Simulation summary

AlZr<sub>2</sub> [P-62m] | DFT (r2SCAN) | E<sub>f</sub> -0.32 eV/atom
Cr<sub>5</sub>LiS<sub>8</sub> [P-1] | DFT (r2SCAN) | total magnetic moment per atom 0.00 μ_B/atom
ZnMg<sub>3</sub>O<sub>4</sub> [Pm-3m] | DFT (r2SCAN) | mass density 4.46 g/cc | formation energy ΔE<sub>cp</sub> relative to the most competing phases 22 meV per atom | E<sub>coh</sub> 4.86 eV/atom
In<sub>2</sub>HgPbTe<sub>4</sub> [I222] | r2SCAN+rVV10 | mass density 7.78 g/cc | formation energy ΔE<sub>cp</sub> relative to the most competing phases 107 meV per atom | E<sub>coh</sub> 2.68 eV/atom | DOS at the Fermi level 0.02 per eV per atom
Be<sub>2</sub>NiCo [Fm-3m] | PBEsol, quasi-harmonic to first order | PBEsol coefficient of linear thermal expansion (CLTE) at room temperature, averaged over the three axes 9.4 10⁻⁶/K | mean linear CTE (300–1000 K, PBEsol) 11.4 10⁻⁶/K | average Grüneisen parameter at room temperature (PBEsol) 1.51
FeOF [I41md] | DFT (r2SCAN) | total magnetic moment per atom 0.00 μ_B/atom
Rh3MnC [Pm-3m] | DFT (r2SCAN) | E<sub>f</sub> -0.13 eV/atom
Bi<sub>2</sub>TeSe<sub>2</sub> [R3m] | a Pourbaix diagram (r2SCAN+rVV10, with tabulated energies of ions and oxides) | highest atomic fraction in aqueous or gaseous species (excluding O and H atoms) at pH 1 over the potential range −0.7 to 0.7 V 100 % | Pilling–Bedworth ratio for the O-containing solids formed at the material's least stable point from −0.7 to 0.7 V at pH 1 0.0 | maximum Pourbaix decomposition energy at pH 1 from −0.7 to 0.7 V 0.58 eV/atom
Rb2TaBr6Cl [Fd-3m] | DFT (r2SCAN) | shear modulus μ 3 GPa | Young's modulus E 9 GPa
TiLuO<sub>3</sub> perovskite | DFT (r2SCAN) | volume 11.2 Å³ per atom
CoCeC<sub>2</sub> [Cc] | DFT (r2SCAN) | volume 12.8 Å³ per atom
Hf<sub>5</sub>Si<sub>3</sub>N [P6<sub>3</sub>/mcm] | DFT (r2SCAN) | mass density 11.31 g/cc | formation energy ΔE<sub>cp</sub> relative to the most competing phases -24 meV per atom | E<sub>coh</sub> 6.72 eV/atom | DOS at the Fermi level 0.30 per eV per atom
SnZnEu [Imm2] | r2SCAN+rVV10 | incompressibility 51 GPa
Ti2Mo [I4/mmm] | DFT (r2SCAN) (remark: the magnetic order is undecided) | site magnetic moment (max.) 0.36 Bohr magnetons | magnetization 0.21 T | Fermi-level spin polarization magnitude 8 % | magnetic energy difference ΔE = E<sub>other</sub> − E<sub>FM</sub> (lowest-energy other order) 2.8 meV per magnetic atom
LuGaWO6 [P312] | hybrid DFT (HSE06) | calculated direct band gap 4.52 eV | mass density 8.16 g/cc
MgTi2H6 [P-3m1] | DFT (PBE) | mass density 3.08 g/cc | formation energy ΔE<sub>cp</sub> relative to the most competing phases 15 meV per atom | E<sub>coh</sub> 3.23 eV/atom | DOS at the Fermi level 0.25 per eV per atom
EuCN2 [Pnma] | r2SCAN+rVV10 | shear modulus μ 15 GPa | Young's modulus E 41 GPa
Pb<sub>8</sub>NaCs<sub>3</sub>O<sub>18</sub> [P6<sub>3</sub>/mmc] | r2SCAN+rVV10 | incompressibility 38 GPa
EuAu2 [P6/mmm] | DFT (PBE) | mass density 12.36 g/cc | formation energy ΔE<sub>cp</sub> relative to the most competing phases 7 meV per atom | E<sub>coh</sub> 3.44 eV/atom | DOS at the Fermi level 0.52 per eV per atom
manganese gallium selenide (MnGa<sub>2</sub>Se<sub>4</sub>) [I-42m] | DFT (r2SCAN) | site magnetic moment (max.) 4.27 Bohr magnetons | magnetization 0.00 T | magnetic energy difference ΔE = E<sub>other</sub> − E<sub>FM</sub> (lowest-energy other order) -10 meV per magnetic atom [experiment: MnGa2Se4 (I-4): ordered moment = 4.8 μB (for Mn, neutron powder diffraction at 4.2 and 3 K)]
CuNiBaGe<sub>2</sub> [I-4m2] | DFT (r2SCAN) | mass density 6.54 g/cc | formation energy ΔE<sub>cp</sub> relative to the most competing phases 62 meV per atom | E<sub>coh</sub> 4.06 eV/atom | DOS at the Fermi level 0.57 per eV per atom
Mn<sub>2</sub>Sr<sub>4</sub>Li<sub>5</sub>N<sub>8</sub> [C2] | DFT (r2SCAN) (remark: the magnetic order is undecided) | site magnetic moment (max.) 1.45 Bohr magnetons | magnetization 0.00 T | magnetic energy difference ΔE = E<sub>other</sub> − E<sub>FM</sub> (lowest-energy other order) -1 meV per magnetic atom
rubidium tetrafluoroborate (RbBF<sub>4</sub>) [Pnma] | r2SCAN+rVV10 | mass density 3.28 g/cc | formation energy ΔE<sub>cp</sub> relative to the most competing phases -304 meV per atom | E<sub>coh</sub> 5.07 eV/atom
ThSnOSe2 [P4/nmm] | r2SCAN+rVV10 | mass density 7.81 g/cc | E<sub>coh</sub> 5.71 eV/atom
TiMnCa<sub>2</sub>O<sub>6</sub> [P2<sub>1</sub>/c] | r2SCAN+U | shear modulus μ 114 GPa | Young's modulus E 287 GPa
TaRbCl<sub>6</sub> [F-43m] | r2SCAN+rVV10 | calculated direct band gap 3.00 eV
AuRbO [Pnma] | r2SCAN+rVV10 | incompressibility 21 GPa
Ti<sub>2</sub>LiCl<sub>6</sub> [P-1], element: Ti | PBEsol+U+V | average linear-response Hubbard U 4.95 eV | average intersite interaction V with the ligands from linear-response theory 0.34 eV | d character of the VBM (PBEsol+U+V) 82 %
MnAgF6 [P-1] | G₀W₀@HSE06 | smallest same-spin direct gap from G0W0 on top of HSE06 4.28 eV | CBM exchange splitting (G0W0, HSE06 starting point) 2.18 eV | HSE06+G0W0 band gap 4.20 eV | VBM spin splitting (G0W0, HSE06 starting point) 0.24 eV
antimony sulfide iodide (SbSI) [R-3m] | hybrid DFT (HSE06) | calculated energy gap 1.73 eV [experiment: SbSI (phase not stated): optical gap = 1.88 eV (single crystal, light polarized parallel to spontaneous polarization, optical absorption)]
dimanganese phosphide (Mn<sub>2</sub>P) [P4/nmm] | DFT (r2SCAN) | mass density 6.12 g/cc | formation energy ΔE<sub>cp</sub> relative to the most competing phases -63 meV per atom | E<sub>coh</sub> 3.84 eV/atom | DOS at the Fermi level 0.45 per eV per atom [experiment: Mn2P (Fe2P type, P-62m): density = 6.32 g/cm³]
Mg<sub>2</sub>Sc<sub>7</sub>Li [P-6m2] | DFT (PBE) | mass density 2.53 g/cc | formation energy ΔE<sub>cp</sub> relative to the most competing phases 33 meV per atom | E<sub>coh</sub> 3.33 eV/atom | DOS at the Fermi level 1.47 per eV per atom